DFT results

DFT-PBEsol run on Ni2LaMgAs2 in C2/m, lead on the magnesium site (Pb_Mg), substitution level 1/4 finished: density of states within about 0.4 eV of the Fermi level = 0.542 states/eV per atom
GAM run on AlB2-type vanadium diboride in P6/mmm, bromine on the boron site (Br_B), substitution level 1/16 finished: substitution energy = 13.7 eV
DFT-r2SCAN run on AlNi2Ta, slab cut parallel to the (110) plane, roughly 13 Å in thickness, outermost Ni sites occupied by Pt finished: density of states within about 0.2 eV of the Fermi level = 0.520 states/eV per atom
DFT-r2SCAN run on ScCu2Si2 in I4/mmm, Ti substituting for Sc, 1 in 5 finished: density of states within about 0.4 eV of the Fermi level = 0.250 states/eV per atom
MVS run on chalcopyrite magnesium silicon phosphide, gallium on the silicon site (Ga_Si), substitution level 1/16 finished: calculated widest gap near the Fermi level = 1.787 eV, calculated gap between filled and empty levels = 0.000 eV [expt.: undoped MgSiP2 (chalcopyrite, I-42d): band gap 2.34 eV (UV-vis-NIR transmittance)]
DFT-HSE06 run on PbSn3In2Fe6 in Imm2 (remark: not the ground state) finished: density of states within about 0.4 eV of the Fermi level = 0.358 states/eV per atom, spin polarisation near the Fermi level = -17.55 %, largest spin moment on one atom = 3.013 μB, energy of mixing from Fe3InSn2 and Fe3InPb2 in the P6/mmm structure = 3.832 meV/atom
PET-OMat-S (machine-learned potential) run on V2NiS4 in P-1, cadmium on the vanadium site (Cd_V), substitution level 1/10 finished: substitution energy = 3.1 eV
DFT (LDA) run on Ba2SH2 in P-3m1, antimony on the sulfur site (Sb_S), substitution level 1/6 (remark: doubtful: the moment doesn't fit the electron count, so bands are partly filled on this k-mesh) finished: net spin moment of the cell = 0.782 μB, largest spin moment on one atom = 0.211 μB
DFT-HSE06 run on YbIn3 in Pm-3m finished: calculated band gap = 0.0 eV
DFT-r2SCAN run on ZnRh3Cr2 in P4/mmm, (101) facet, 5.7 Å thick layer finished: net moment = 1.1 μB per atom
mTASK run on PdBaS2 in Cmcm, (110) facet, 17.0 Å thick layer finished: ionization potential = 3.0 eV
DFT-PBEsol run on In3NiMg3Ge2 in P-62m, (10-10) facet, 12.5 Å thick layer finished: surface energy = 0.7 J/m²
DFT-r2SCAN run on Ba2PbSr3B2N6 in I4mm finished: density = 5.304 g/cm³, mean distance to the nearest neighbour = 1.988 Å, lattice constant a = 5.647 Å, lattice constant c = 16.70 Å, mean distance from Sr to its nearest neighbour = 2.464 Å, mean distance from Pb to its nearest neighbour = 2.200 Å
HISS run on Sc6Mg2N in Fm-3m, (111) facet, 15.7 Å thick layer finished: density of states within about 0.2 eV of the Fermi level = 0.609 states/eV per atom
SG4 run on Sc4GeS3, slab cut parallel to the (100) plane, roughly 8 Å in thickness, outermost Sc sites occupied by In finished: calculated band gap = 0.0 eV
optB88-vdW run on Al2Sc in P63/mmc, (10-10) facet, 13.8 Å thick layer finished: density of states within about 0.2 eV of the Fermi level = 0.729 states/eV per atom